Calculated properties

FeCl$_{2}$ (P4$_{2}$/mnm), -0.8% (001) biaxial strain; GGA-PBE (remark: not the ground state); net spin moment 1.3 μB per atom [experiment: unstrained FeCl2 (R-3m): saturation moment per atom 1.467 μB (single crystal, in a saturating field, 4.2 K, saturation magnetisation above the metamagnetic transition)]